First-principles data

Q: What does r2SCAN+D3(BJ) give for SbOI$_{3}$ (#12)?
A: The volumetric mass density is 5.468 g/cm3, the mean distance to the closest neighbouring atom is 2.505 angstrom, the a is 14.52 angstrom, the length of lattice vector b is 3.924 angstrom, the length of lattice vector c is 12.61 angstrom and the angle between the a and c axes of the conventional cell is 118.7 °.

Q: What does r2SCAN give for intermetallic Ba$_{2}$RuAu (#160)?
A: The volumetric mass density is 6.090 g/cm3, the mean distance to the closest neighbouring atom is 2.979 angstrom, the a is 4.530 angstrom, the length of lattice vector c is 26.36 angstrom and the mean Ru-site bond distance (CN = 3) is 2.615 angstrom.

Q: What does PBEsol give for YAl (Cmcm)?
A: The volumetric mass density is 4.042 g/cm3, the mean distance to the closest neighbouring atom is 2.885 angstrom, the a is 3.717 angstrom, the length of lattice vector b is 11.57 angstrom, the length of lattice vector c is 4.426 angstrom and the mean Al-site bond distance (CN = 9) is 3.024 angstrom.
In the lab, it shows a density of 3.921 g/cm³ (X-ray density) and a = 3.884, b = 11.522, c = 4.385 Å (on the paper's own axes).

Task: estimate the r2SCAN result for Ag$_{2}$HgSnSTe$_{3}$ (#9).
Answer: volumetric mass density 6.267 g/cm3, mean distance to the closest neighbouring atom 2.626 angstrom, a 12.49 angstrom, length of lattice vector b 9.028 angstrom, length of lattice vector c 8.927 angstrom and angle between the a and c axes of the conventional cell 90.98 °

Task: estimate the r2SCAN+D3(BJ) result for VSeS (#6).
Answer: volumetric mass density 4.771 g/cm3, mean distance to the closest neighbouring atom 2.383 angstrom, a 5.699 angstrom, length of lattice vector b 3.268 angstrom, length of lattice vector c 12.28 angstrom and angle between the a and c axes of the conventional cell 99.56 °

Task: estimate the PBEsol result for B20 CrGe ((001)-plane biaxial strain: -2%).
Answer: volumetric mass density 8.174 g/cm3, mean distance to the closest neighbouring atom 2.363 angstrom, shortest bond length from Ge to its first coordination sphere 2.363 angstrom, maximum first-shell Ge–neighbour separation r$_{max}$ 2.936 angstrom and lattice strain Δd/d$_{0}$ of the (001) planes 1.534 %

Q: What does r2SCAN give for Y$_{3}$NbO$_{7}$ (yttrium niobium oxide) (#62)?
A: The volumetric mass density is 5.380 g/cm3, the mean distance to the closest neighbouring atom is 2.089 angstrom, the a is 7.391 angstrom, the length of lattice vector b is 10.53 angstrom, the length of lattice vector c is 7.481 angstrom and the mean first-shell distance at the Y site is 2.343 angstrom.

Task: estimate the r2SCAN result for LaInCu$_{2}$Te$_{4}$ (lanthanum indium copper telluride) (#10).
Answer: volumetric mass density 6.214 g/cm3, mean distance to the closest neighbouring atom 2.707 angstrom, a 7.147 angstrom, length of lattice vector b 4.394 angstrom, length of lattice vector c 7.624 angstrom and angle between the a and c axes of the conventional cell 95.96 °

Task: estimate the PBEsol result for KMgIrCl$_{6}$ (potassium magnesium iridium chloride) (#149).
Answer: volumetric mass density 3.289 g/cm3, mean distance to the closest neighbouring atom 2.444 angstrom, a 6.246 angstrom, length of lattice vector c 6.998 angstrom and mean K-site bond distance (CN = 6) 3.118 angstrom

Task: estimate the r2SCAN result for MnTiZr6 (P-6m2).
Answer: volumetric mass density 6.212 g/cm3, mean distance to the closest neighbouring atom 3.060 angstrom, a 6.336 angstrom, length of lattice vector c 4.998 angstrom and mean Mn-site bond distance (CN = 12) 3.117 angstrom

Q: What does PBEsol give for Fe$_{2}$Se$_{3}$ (iron selenide) (#148)?
A: The volumetric mass density is 7.212 g/cm3, the mean distance to the closest neighbouring atom is 2.358 angstrom, the a is 6.065 angstrom, the length of lattice vector c is 15.12 angstrom and the mean Se-site bond distance (CN = 4) is 2.390 angstrom.

Q: What does r2SCAN give for KMnBiCl$_{6}$ (potassium manganese bismuth chloride) (#149) (collinear AFM, moments changing sign from one (10$\bar{1}$1) plane to the next)?
A: The volumetric mass density is 3.137 g/cm3 and the mean distance to the closest neighbouring atom is 2.631 angstrom.

Q: What does r2SCAN give for intermetallic VMoNi$_{12}$In$_{2}$ (#139)?
A: The volumetric mass density is 9.409 g/cm3, the mean distance to the closest neighbouring atom is 2.491 angstrom, the a is 5.136 angstrom, the length of lattice vector c is 14.46 angstrom and the mean Mo-site bond distance (CN = 12) is 2.518 angstrom.

Task: estimate the r2SCAN result for Cs6BiSbSe6 (R3m).
Answer: volumetric mass density 4.517 g/cm3, mean distance to the closest neighbouring atom 3.026 angstrom, a 11.73 angstrom, length of lattice vector c 14.84 angstrom and mean first-shell distance at the Se site 2.614 angstrom

Q: What does r2SCAN give for KTlCdSnS4 (I222)?
A: The volumetric mass density is 4.829 g/cm3, the mean distance to the closest neighbouring atom is 2.663 angstrom, the a is 6.776 angstrom, the length of lattice vector b is 7.817 angstrom, the length of lattice vector c is 7.827 angstrom and the mean S-site bond distance (CN = 2) is 2.509 angstrom.

Q: What does r2SCAN give for intermetallic AuAg$_{2}$SnBi (#156)?
A: The volumetric mass density is 10.10 g/cm3, the mean distance to the closest neighbouring atom is 2.834 angstrom, the a is 4.211 angstrom, the length of lattice vector c is 7.925 angstrom and the mean first-shell distance at the Ag site is 2.826 angstrom.

Q: What does r2SCAN+rVV10 give for SnHgSe$_{2}$ (tin mercury selenide) (#156)?
A: The volumetric mass density is 6.428 g/cm3, the mean distance to the closest neighbouring atom is 2.681 angstrom, the a is 4.231 angstrom, the length of lattice vector c is 15.90 angstrom and the mean Hg-site bond distance (CN = 3) is 2.578 angstrom.

Q: What does HSE06 give for Rb3TaSeTe3 (Cm) (Cm order with 47% unlike pairs)?
A: The volumetric mass density is 4.349 g/cm3, the mean distance to the closest neighbouring atom is 2.928 angstrom, the a is 13.58 angstrom, the length of lattice vector b is 11.23 angstrom, the length of lattice vector c is 9.007 angstrom and the angle between the a and c axes of the conventional cell is 90.81 °.

Q: What does PBEsol give for intermetallic Zn$_{3}$PdGa$_{2}$Al$_{3}$ (#189)?
A: The volumetric mass density is 6.153 g/cm3, the mean distance to the closest neighbouring atom is 2.599 angstrom, the a is 7.147 angstrom, the length of lattice vector c is 3.191 angstrom and the mean Zn-site bond distance (CN = 11) is 2.832 angstrom.

Task: estimate the HSE06 result for intermetallic LiNbCoAl (#216) (uniaxially strained by -1.6% along [110]).
Answer: volumetric mass density 6.120 g/cm3, mean distance to the closest neighbouring atom 2.521 angstrom, shortest bond length from Co to its first coordination sphere 2.519 angstrom, maximum first-shell Co–neighbour separation r$_{max}$ 2.560 angstrom and strain averaged over the two transverse directions 0.378 %

Q: What does r2SCAN give for intermetallic Ag$_{3}$In$_{2}$ (#164)?
A: The volumetric mass density is 8.700 g/cm3, the mean distance to the closest neighbouring atom is 2.820 angstrom, the a is 4.629 angstrom, the length of lattice vector c is 5.691 angstrom and the shortest Ag–X distance (X any atom) is 2.808 angstrom.

Task: estimate the PBEsol result for CuBiS$_{2}$ (copper bismuth sulfide) (#166).
Answer: volumetric mass density 7.332 g/cm3, mean distance to the closest neighbouring atom 2.611 angstrom, a 3.841 angstrom, length of lattice vector c 17.90 angstrom and mean Cu-site bond distance (CN = 6) 2.540 angstrom
In experiments on CuBiS2 (emplectite, Pnma), the density is 6.393 g/cm³ (single crystal, X-ray density, X-ray diffraction).

Q: What does r2SCAN give for intermetallic Pd$_{6}$CuAu (#10)?
A: The volumetric mass density is 12.49 g/cm3, the mean distance to the closest neighbouring atom is 2.708 angstrom, the a is 4.788 angstrom, the length of lattice vector b is 2.765 angstrom, the length of lattice vector c is 9.155 angstrom and the angle between the a and c axes of the conventional cell is 99.59 °.

Q: What does r2SCAN+D3(BJ) give for Ti$_{2}$Zr$_{2}$Se$_{7}$Te (#6)?
A: The volumetric mass density is 5.419 g/cm3, the mean distance to the closest neighbouring atom is 2.605 angstrom, the a is 6.403 angstrom, the length of lattice vector b is 3.694 angstrom, the length of lattice vector c is 12.42 angstrom and the angle between the a and c axes of the conventional cell is 90.08 °.

Task: estimate the HSE06 result for Cs$_{3}$Au$_{2}$Cl$_{3}$IBr (#119).
Answer: volumetric mass density 4.704 g/cm3, mean distance to the closest neighbouring atom 3.028 angstrom, a 5.292 angstrom, length of lattice vector c 27.88 angstrom and mean first-shell distance at the Au site 2.495 angstrom

Task: estimate the r2SCAN result for NbCo$_{3}$Ge$_{2}$ (niobium cobalt germanide) (#194).
Answer: volumetric mass density 9.173 g/cm3, mean distance to the closest neighbouring atom 2.414 angstrom, a 3.973 angstrom, length of lattice vector c 10.99 angstrom and mean first-shell distance at the Co site 2.584 angstrom

Task: estimate the r2SCAN result for intermetallic CoCu$_{7}$ (#187).
Answer: volumetric mass density 8.381 g/cm3, mean distance to the closest neighbouring atom 2.354 angstrom, a 4.003 angstrom, length of lattice vector c 7.192 angstrom and mean Co-site bond distance (CN = 11) 2.486 angstrom

Q: What does rVV10 give for C$_{26}$H$_{26}$Cl$_{2}$N$_{2}$S$_{3}$ (#2)?
A: The volumetric mass density is 1.433 g/cm3, the mean distance to the closest neighbouring atom is 1.206 angstrom, the a is 8.449 angstrom, the length of lattice vector b is 12.82 angstrom, the length of lattice vector c is 13.05 angstrom and the mean first-shell distance at the Cl site is 1.726 angstrom.

Q: What does r2SCAN+rVV10 give for Sn$_{2}$SbTe$_{2}$Se (#6)?
A: The volumetric mass density is 6.044 g/cm3, the mean distance to the closest neighbouring atom is 2.784 angstrom, the a is 8.665 angstrom, the length of lattice vector b is 4.044 angstrom, the length of lattice vector c is 10.88 angstrom and the angle between the a and c axes of the conventional cell is 91.72 °.

Task: estimate the r2SCAN result for intermetallic PtNi$_{2}$In (#119).
Answer: volumetric mass density 12.68 g/cm3, mean distance to the closest neighbouring atom 2.699 angstrom, a 3.839 angstrom, length of lattice vector c 7.591 angstrom and mean In-site bond distance (CN = 12) 2.705 angstrom

Task: estimate the r2SCAN result for intermetallic SrMnZn$_{3}$ (#221) (remark: not the ground state).
Answer: volumetric mass density 4.938 g/cm3, mean distance to the closest neighbouring atom 2.624 angstrom, a 4.847 angstrom and mean Zn-site bond distance (CN = 2) 2.424 angstrom

Task: estimate the PBEsol result for CsErTe$_{2}$ (cesium erbium telluride) (#166).
Answer: volumetric mass density 6.073 g/cm3, mean distance to the closest neighbouring atom 3.241 angstrom, a 4.472 angstrom, length of lattice vector c 26.30 angstrom and mean Te-site bond distance (CN = 3) 3.071 angstrom